PBE predicts that PbGe (space group P6<sub>3</sub>/mmc) (at 4.5 gigapascals) has a cell volume per atom of 25.1 Å³ per atom.
PET-MAD-S 1.6 (machine-learned potential) gives InGaAlSb3 (space group P3m1) a cell volume per atom of 31.1 Å³ per atom.
r2SCAN gives ordered In<sub>0.875</sub>Al<sub>0.125</sub>As (space group P-42m) a cell volume per atom of 27.7 Å³ per atom.
PET-OMat-S (machine-learned potential) gives CuPt-ordered In<sub>0.5</sub>Ga<sub>0.5</sub>Sb (+1% [11-20] uniaxial strain) a cell volume per atom of 33.5 Å³ per atom.
PBE predicts that Ta6V3Co3C2 (space group Imm2) has a cell volume per atom of 13.6 Å³ per atom.
PBE predicts that LiScSTe (space group Pmm2) has a cell volume per atom of 22.7 Å³ per atom.
rev-vdW-DF2 predicts that WMoTe4 (space group P-6m2) (at 1 GPa) has a cell volume per atom of 25.0 Å³ per atom.
r2SCAN predicts that Te (space group C2/m) has a cell volume per atom of 32.7 Å³ per atom. Experimentally, Te (P3221) has a volume of 33.77 Å³/atom (diffraction).
PBEsol predicts that spinel MgAl<sub>2</sub>S<sub>4</sub> has a cell volume per atom of 18.7 Å³ per atom. When MgAl2S4 (Pnma) is measured, the volume is 19.10 Å³/atom (diffraction).
PBEsol gives Ga<sub>3</sub>AsSb<sub>2</sub> (space group I-4m2) (-1.2% [001] uniaxial strain) a cell volume per atom of 26.4 Å³ per atom.
LDA predicts that B3 AlSb (at 1.5 gigapascals) has a cell volume per atom of 28.1 Å³ per atom. In the lab, AlSb (F-43m) at ambient pressure shows a volume of 28.86 Å³/atom (diffraction).
PET-OMAD-S+D3(BJ) (machine-learned potential) gives InGa3AlSb5 (space group R3m) (+1% biaxial strain in the (0001) plane) a cell volume per atom of 29.2 Å³ per atom.
MACE-MPA-0 (machine-learned potential) gives MoCdLa2O6 (space group R-3) a cell volume per atom of 14.3 Å³ per atom.
LDA predicts that 3R-MoSSe (space group R3m) (at 2 gigapascals) has a cell volume per atom of 17.5 Å³ per atom.
PBEsol gives TiAl (space group P4/nmm) a cell volume per atom of 16.2 Å³ per atom.
EAM (force field) predicts that ordered W<sub>0.5</sub>Mo<sub>0.5</sub> (space group Ama2) (biaxial ε<sub>∥</sub> = +1.6%, (010) plane) has a cell volume per atom of 16.8 Å³ per atom.
PBEsol predicts that Al<sub>4</sub>Hf<sub>3</sub>C<sub>6</sub> (space group R-3m) (biaxial ε<sub>∥</sub> = -2.25%, (0001) plane) has a cell volume per atom of 11.4 Å³ per atom.
PBEsol gives LuTiSi<sub>2</sub>O<sub>7</sub> (space group C2/c) a cell volume per atom of 11.8 Å³ per atom.
PET-OMat-S (machine-learned potential) predicts that Ti<sub>3</sub>Mn<sub>3</sub>InSb (space group Amm2) (biaxial ε<sub>∥</sub> = +1.6%, (001) plane) has a cell volume per atom of 16.9 Å³ per atom.
PBEsol predicts that alpha-WO<sub>3</sub> (space group P4/nmm) (biaxial ε<sub>∥</sub> = -2%, (001) plane) has a cell volume per atom of 13.7 Å³ per atom. Experiment gives unstrained WO3 (P4/nmm) a volume of 13.83 Å³/atom (diffraction).
PET-OMat-S (machine-learned potential) gives MoHfP2 (space group P-3m1) (+1.2% uniaxial strain along [11-20]) a cell volume per atom of 16.2 Å³ per atom.
r2SCAN gives WMoO6 (space group P4mm) a cell volume per atom of 14.0 Å³ per atom.
PET-OMAD-S (machine-learned potential) predicts that ordered Si<sub>0.5</sub>Ge<sub>0.5</sub> (space group P3m1) has a cell volume per atom of 21.2 Å³ per atom.
MACE-MPA-0 (machine-learned potential) predicts that LaNi<sub>4</sub>Ga (space group P-6m2) has a cell volume per atom of 15.0 Å³ per atom.
MACE-MPA-0 (machine-learned potential) gives SnGeSi<sub>2</sub>O<sub>8</sub> (space group Pmmm) (+1% [010] uniaxial strain) a cell volume per atom of 9.6 Å³ per atom.
revPBE gives Ba2ZrNbO6 (space group P4/mmm) (-3% uniaxial strain along [001]) a cell volume per atom of 14.6 Å³ per atom.
PET-OMAD-S (machine-learned potential) gives Rh (space group Fm-3m) (at 12 gigapascals) a cell volume per atom of 13.0 Å³ per atom. Experiment gives Rh (Fm-3m) at ambient pressure a volume of 13.75 Å³/atom (diffraction).
Stillinger-Weber (force field) gives ordered Hg<sub>0.8</sub>Zn<sub>0.2</sub>Se (space group R3m) (biaxial ε<sub>∥</sub> = +1%, (0001) plane) a cell volume per atom of 27.2 Å³ per atom.
PBEsol gives TiMoN<sub>2</sub> (space group P6<sub>3</sub>/mmc) (biaxial ε<sub>∥</sub> = +2%, (0001) plane) a cell volume per atom of 9.9 Å³ per atom.
r2SCAN+D3(BJ) gives TiSnSe<sub>4</sub> (space group P2/m) (biaxial ε<sub>∥</sub> = -3%, (100) plane) a cell volume per atom of 23.6 Å³ per atom.
PBEsol predicts that Ni4AgCuSn2 (space group P4/mmm) (-1% uniaxial strain along [100]) has a cell volume per atom of 13.5 Å³ per atom.
PBE gives K3ErI6 (space group Fm-3m) a cell volume per atom of 51.5 Å³ per atom.